First-principles data

Crystal	Symmetry	System	Method	Remark	Result	lab value
tetragonal ordered Si$_{0.75}$Sn$_{0.25}$	P$\bar{4}$m2, tetragonal	-1.6% biaxial strain parallel to (001)	GFN1-xTB (tight binding)	-	mean atomic volume 23.7 Å3/atom	-
trigonal NbMoSe$_3$Te	P3m1, trigonal	-	LDA	doubtful: it includes the strain energy of another functional's geometry	enthalpy of formation -0.66 eV atom⁻¹	-
copper iodide (CuI)	-	sheet	PBE	-	EA 2.67 eV	-
monoclinic ruthenium cobalt nickel germanide (RuCoNi$_2$Ge$_4$)	Pm, monoclinic	-	MACE-MPA-0 (machine-learned potential)	-	lowest optical phonon frequency at Γ (imaginary shown as negative) 70.72 cm^-1	-
ordered W$_{0.5}$Mo$_{0.5}$Se$_2$	-	sheet, biaxial in-plane strain ε = +3%	HSE06@PBE	-	computed VBM–CBM gap 1.58 eV	-
tetragonal Mg$_2$CuO$_2$Cl$_2$	I4/mmm, tetragonal	-	PBE	-	computed VBM–CBM gap 0.00 eV	-
monoclinic Pt$_2$NiPdGe$_2$Si$_2$	Pm, monoclinic	-	PBEsol	-	mean atomic volume 14.8 Å3/atom	-
orthorhombic RuIrCo intermetallic	Imm2, orthorhombic	-	PBE	-	longest Co–neighbour distance in the first coordination sphere 2.676 Å	-
hexagonal FeCo$_7$ intermetallic	P$\bar{6}$m2, hexagonal	-0.8% biaxial strain parallel to (0001)	PBEsol	-	magnetic moment 1.66 μB/atom	-
Ge	-	-	PBE	-	mean atomic volume 23.9 Å3/atom	volume 22.63 Å³/atom (298 K, diffraction)
tetragonal lead calcium zirconium oxide (PbCaZr$_2$O$_6$)	P4/mmm, tetragonal	-	SevenNet-l3i5 (machine-learned potential)	-	mean atomic volume 14.7 Å3/atom	-
SnHgS2	R3m	-	HSE06@PBE	-	computed E$_g$ (direct) 1.691 eV	-
cubic Ti$_5$SiN$_8$	F$\bar{4}$3m, cubic	-2% biaxial strain parallel to (001)	PBEsol	doubtful: the gap is so narrow that the bands may be inverted	electron band mass 0.22 mₑ	-
hexagonal In$_6$SiS	P$\bar{6}$m2, hexagonal	-	PBE	-	average DOS within approximately ±0.2 eV of the Fermi level 0.418 states/eV per atom	-
Ta4GeC3	P-43m	+1.5% uniaxial strain along [001], other dimensions held	PET-OMAD-S (machine-learned potential)	-	energy difference ΔE with respect to the unstrained lattice 2.344 meV/atom; uniaxial stress (tension positive) 2.688 GPa	-
monoclinic magnesium zinc oxide (MgZn$_2$O$_3$)	Cm, monoclinic	-	LDA	-	harmonic average of the effective mass of holes over crystal directions 0.763 mₑ	-
TiSe2	-	sheet	HSEsol	-	ionization potential 6.70 eV	-
NiAs-type MoN	-	+2.25% biaxial strain parallel to (11$\bar{2}$0)	PET-OMAD-S (machine-learned potential)	-	mean atomic volume 10.1 Å3/atom	unstrained MoN (P63mc): volume 10.01 Å³/atom (diffraction)
monoclinic tin molybdenum selenide (SnMoSe$_4$)	P2/m, monoclinic	-	PBE	doubtful: it includes the strain energy of another functional's geometry	enthalpy of formation -0.29 eV atom⁻¹	-
monoclinic TiGeO$_4$	P2$_1$/c, monoclinic	-	LAK	-	computed VBM–CBM gap 2.10 eV	-
rhombohedral ordered Ga$_{0.75}$Al$_{0.25}$Bi	R3m, rhombohedral	-	PBEsol	-	mean atomic volume 31.8 Å3/atom	-
BaAgAs	P63/mmc	-3% biaxial strain in the (10-10) plane	r2SCAN	-	mean atomic volume 26.6 Å3/atom	unstrained BaAgAs (P63/mmc): volume 27.32 Å³/atom (diffraction)
trigonal ScGe$_2$SbS$_5$	P3m1, trigonal	-	rVV10	-	lowest optical phonon frequency at Γ (imaginary shown as negative) -42.10 cm^-1	-
orthorhombic AlBNP	Pmm2, orthorhombic	-	PBEsol	-	mean atomic volume 11.1 Å3/atom	-
wurtzite AlP	P6$_3$mc, hexagonal	-	PBEsol	-	mean atomic volume 20.4 Å3/atom	-
WAl	Cmmm	-	PBEsol	-	lowest optical phonon frequency at Γ (imaginary shown as negative) 42.31 cm^-1	-
cubic Si	Ia$\bar{3}$, cubic	-	LDA	-	mean atomic volume 17.7 Å3/atom	volume 18.26 Å³/atom (diffraction)
monoclinic SrTeO$_3$	P2$_1$/m, monoclinic	-	SevenNet-l3i5 (machine-learned potential)	-	enthalpy of formation -1.94 eV atom⁻¹	-
4H-SiC	-	input structure in space group P63mc	PBE	-	enthalpy of formation -0.24 eV atom⁻¹	formation enthalpy -66.6 kJ/mol (4H)
monoclinic MnCoTe$_2$S$_2$	Pm, monoclinic	+2.4% biaxial strain parallel to (001)	PBE	doubtful	longest S–neighbour distance in the first coordination sphere 2.851 Å; strain perpendicular to the (001) plane -0.757 %	-
tetragonal strontium niobium titanium oxide (Sr$_2$NbTiO$_6$)	P4/mmm, tetragonal	-	MACE-MPA-0 (machine-learned potential)	-	mean atomic volume 13.0 Å3/atom	-
PbSi4C5	I-4	-	SevenNet-l3i5 (machine-learned potential)	-	enthalpy of formation 0.16 eV atom⁻¹	-